Task: estimate the PET-OMat-S (machine-learned potential) result for CdZnTe2 in R3m.
Answer: directionally averaged lattice thermal conductivity κL at 300 K 3.855 W m-1 K-1, in-plane (⊥ c) lattice thermal conductivity at 300 K 4.198 W m-1 K-1, κL,c(300 K) 3.170 W m-1 K-1 and mean κ_lat of the monoisotopic crystal at T = 300 K 3.917 W m-1 K-1
Experimentally, Cd0.5Zn0.5Te (alloy, F-43m) has a thermal conductivity of 2.473 W/(m K) (295 K, photopyroelectric diffusivity and effusivity).

Q: What does GGA-PBEsol give for MgCdZn2S4 in No. 38 (remark: doubtful)?
A: The directionally averaged lattice thermal conductivity κL at 300 K is 6.330 W m-1 K-1 and the mean κ_lat of the monoisotopic crystal at T = 300 K is 6.483 W m-1 K-1.

Task: estimate the PET-OMAD-S (machine-learned potential) result for InAl3N4 in Amm2 (+1.5% biaxial strain in the (001) plane).
Answer: directionally averaged lattice thermal conductivity κL at 300 K 70.67 W m-1 K-1 and mean κ_lat of the monoisotopic crystal at T = 300 K 71.06 W m-1 K-1

Q: What does r²SCAN give for CsNa2BN2 in No. 139?
A: The directionally averaged lattice thermal conductivity κL at 300 K is 2.858 W m-1 K-1, the in-plane (⊥ c) lattice thermal conductivity at 300 K is 3.190 W m-1 K-1, the κL,c(300 K) is 2.195 W m-1 K-1 and the mean κ_lat of the monoisotopic crystal at T = 300 K is 2.856 W m-1 K-1.

Task: estimate the PET-OMat-S (machine-learned potential) result for HfSnO4 in No. 65 (1 + 1 superlattice).
Answer: directionally averaged lattice thermal conductivity κL at 300 K 26.03 W m-1 K-1 and mean κ_lat of the monoisotopic crystal at T = 300 K 26.47 W m-1 K-1

Q: What does r²SCAN give for 3C-SiC?
A: The directionally averaged lattice thermal conductivity κL at 300 K is 487.0 W m-1 K-1 and the mean κ_lat of the monoisotopic crystal at T = 300 K is 567.5 W m-1 K-1.
As measured, it has a thermal conductivity of 5 W/(cm K) (β (cubic, 3C)).

Task: estimate the PET-MAD-S 1.6+D3(BJ) (machine-learned potential) result for GaAl2P3 in No. 119 (-2% biaxial strain in the (001) plane).
Answer: directionally averaged lattice thermal conductivity κL at 300 K 51.13 W m-1 K-1, in-plane (⊥ c) lattice thermal conductivity at 300 K 57.12 W m-1 K-1 and mean κ_lat of the monoisotopic crystal at T = 300 K 52.36 W m-1 K-1

Q: What does PET-OMat-S (machine-learned potential) give for chalcopyrite MgSiP2 (+3% uniaxial strain along [100])?
A: The directionally averaged lattice thermal conductivity κL at 300 K is 17.00 W m-1 K-1, the in-plane (⊥ c) lattice thermal conductivity at 300 K is 17.64 W m-1 K-1, the κL,c(300 K) is 15.74 W m-1 K-1 and the mean κ_lat of the monoisotopic crystal at T = 300 K is 17.32 W m-1 K-1.